Crystal; Symmetry; System; Theory; Remark; Highest optical phonon frequency at Γ [cm⁻¹]; measured
rhombohedral SiBr₃; R3̄; under 2 GPa; HSE06+D3; without LO-TO splitting; 574; -
CsCl-type AlRh; -; -1% isotropic strain within the (111) plane; optPBE-vdW; without LO-TO splitting; 284; -
Y3CuNi2; P4/mmm; -; GGA-PBEsol; without LO-TO splitting; 178; -
trigonal Bi₂STeCl₂; P3m1; [0001] axis strained uniaxially by +2%; rVV10; without LO-TO splitting; 238; -
tetragonal Mg₂AuBaSi; I4mm; -; PET-OMat-S (machine-learned potential); without LO-TO splitting; 251; -
Ti2Au; I4/mcm; -; GGA-PBEsol; without LO-TO splitting; 270; -
Zr2AuGa; Pmm2; -; PET-OMat-S (machine-learned potential); without LO-TO splitting; 205; -
tetragonal VGaO₄; I4̄; -; GGA-PBEsol; without LO-TO splitting; 984; -
Ca3AlO; Pm-3m; -; GGA-PBEsol; without LO-TO splitting; 280; -
Ga5PAs4; I-4m2; -; GFN1-xTB (tight binding); without LO-TO splitting; 313; -
monoclinic Cu₄Ca₂Te₃Se; Cm; -; SevenNet-l3i5+D3(BJ) (machine-learned potential); without LO-TO splitting; 209; -
hexagonal Sn₂Ag₂Ni; P6̄m2; at the lattice parameters of NiCu₂Sn₂; r²SCAN; without LO-TO splitting; 305; -
tetragonal ZnHgCd₂Te₄; P4̄m2; -; GAM; without LO-TO splitting; 149; -
rhombohedral FeRu₃La₂; R3̄m; -; SevenNet-l3i5 (machine-learned potential); without LO-TO splitting; 155; -
orthorhombic Ni₂LuLa₂; Cmmm; -; MACE-MPA-0 (machine-learned potential); without LO-TO splitting; 144; -
tetragonal AlPtRh₂; P4/mmm; -; r²SCAN; without LO-TO splitting; 254; -
rhombohedral AlGa₃PAs₃; R3m; +1.2% isotropic strain within the (112̄0) plane; HSE; without LO-TO splitting; 378; -
cubic ZnAgPd₂; Fm3̄m; -; GGA-PBEsol; without LO-TO splitting; 205; -
χ-Co₃W; -; -; CHGNet 0.3.0 (machine-learned potential); without LO-TO splitting; 204; -
orthorhombic SnPdY₂; Amm2; -; GGA-PBEsol; without LO-TO splitting; 190; -
hexagonal ScNaTe₂; P6₃/mmc; -; r²SCAN; without LO-TO splitting; 256; -
TiSi2-type TiGe₂; -; -0.5% isotropic strain within the (001) plane; HSE03; without LO-TO splitting; 319; -
Ga₂ZnO₄ spinel; -; [110] axis strained uniaxially by +1.5%; GFN1-xTB (tight binding); without LO-TO splitting; 506; unstrained Ga2ZnO4 (Fd-3m): highest zone-centre phonon = 706 cm⁻¹ (powder, Raman)
trigonal CuAu₂Pt₃; P3̄m1; [11̄00] axis strained uniaxially by -1.5%; HSEsol; without LO-TO splitting; 242; -
tetragonal Ni₂PdVGe₂; P4mm; -; PET-OMAD-S (machine-learned potential); without LO-TO splitting; 296; -
CsKAgSb; P21/m; -3.6% biaxial strain in the (001) plane, other dimensions held; GGA-PBEsol; without LO-TO splitting; 207; -
SnSiAs2; I-42d; -; PET-OMAD-S (machine-learned potential); without LO-TO splitting; 380; -
rhombohedral MoCdF₆; R3̄; at the lattice parameters of ZnMoF₆; GGA-PBEsol; without LO-TO splitting; 618; -
tetragonal GaInCu₂S₄; I4̄; +1.5% [110] uniaxial strain, lateral dimensions fixed; HSE; without LO-TO splitting; 339; -
rhombohedral Mg₂SrTeO₆; R3̄; under 10 GPa; r²SCAN; without LO-TO splitting; 809; -
monoclinic LiNa₃Cs₂SbAs; Pm; -; GGA-PBEsol; without LO-TO splitting; 277; -
TaNi; P4/nmm; -0.75% biaxial strain in the (001) plane; HSE; without LO-TO splitting; 235; -